Computed values

| compound | space group | system | theory | remark | cell volume per atom [A^3/atom] | expt. |
|---|---|---|---|---|---|---|
| LaGe5 | Immm | - | r2SCAN+rVV10 | - | 21 | - |
| 1T-platinum ditelluride | - | +0.5% axial strain in the [11-20] direction | PBEsol | - | 24 | unstrained PtTe2 (P-3m1): volume 24.43 Å³/atom (diffraction) |
| WAlO4 | C2/m | under biaxial strain of -1% in the (001) plane | PBEsol | - | 10 | unstrained WAlO4 (C2/m): volume 9.78 Å³/atom (diffraction) |
| Bi2SSe2 | R-3m | - | PET-OMAD-S+D3(BJ) (machine-learned potential) | - | 26 | - |
| MgCu2SnTe4 | I-4 | - | r²SCAN | - | 30 | - |
| Al4PAsSb2 | R3m | - | rev-vdW-DF2 | - | 26 | - |
| Zr2TaNb5O12 | P1 | - | HSE06 | - | 14 | - |
| YMn2Ga2 | I4/mmm | - | PBEsol | not the ground state | 17 | - |
| Gd2Ir3Ga | R-3m | - | HSE06 | - | 18 | - |
| YInGa2N4 | I-4 | - | PBEsol | - | 14 | - |
| MgCuTeF | P4/nmm | - | HISS+SOC | - | 17 | - |
| Au3TaSe2Te2 | Cmm2 | - | r²SCAN | - | 30 | - |
| Zr2Zn2Sn | Cmmm | - | PET-OMat-S (machine-learned potential) | - | 19 | - |
| BAl3P3As | Pm | - | r²SCAN | - | 19 | - |
| SrIr2As2 | I4/mmm | - | r²SCAN | - | 20 | - |
| BaSn2Te3 | P-3m1 | - | r²SCAN | - | 36 | - |
| ordered SnS0.8Se0.2 | I4/mmm | - | PET-OMAD-S (machine-learned potential) | - | 24 | - |
| InGa2Al2As5 | Imm2 | - | r2SCAN+D3(BJ)-ATM | - | 24 | - |
| ordered Ge0.75Si0.25 | P-4m2 | pressurized to 2 GPa | GFN1-xTB (tight binding) | - | 23 | - |
| Hf3ScPd2Au6 | I4mm | - | r²SCAN | - | 18 | - |
| Co2Ga3 | P-3m1 | - | PBEsol | - | 13 | - |
| Ru2Ti2CN | Pm | - | r2SCAN+D3(BJ) | - | 12 | - |
| Sb3O4Br | P4/mmm | - | LAK | - | 17 | - |
| ZnGaAlSeS2Te | P1 | - | r²SCAN | - | 24 | - |
| Sn3Ge8Si | P3m1 | - | GFN1-xTB (tight binding) | - | 26 | - |
| Ta2CN | P-3m1 | - | OFR2 | - | 11 | - |
| RbClF | I4/mmm | - | PBEsol | - | 24 | - |
| YNbN2 | P63/mmc | - | AM05 | - | 12 | - |
| CaInAlCl4F2 | C2 | - | HSE06 | - | 26 | - |
| hexagonal zinc selenide | - | under biaxial strain of -1.5% in the (10-10) plane | WC | - | 23 | unstrained ZnSe (P63mc): volume 22.39 Å³/atom (diffraction) |
| CsScTe2 | R-3m | - | r²SCAN | - | 36 | - |
| cubic mercury telluride | F-43m | under biaxial strain of -1.5% in the (001) plane | PBEsol | - | 34 | unstrained HgTe (F-43m): volume 34.01 Å³/atom (diffraction) |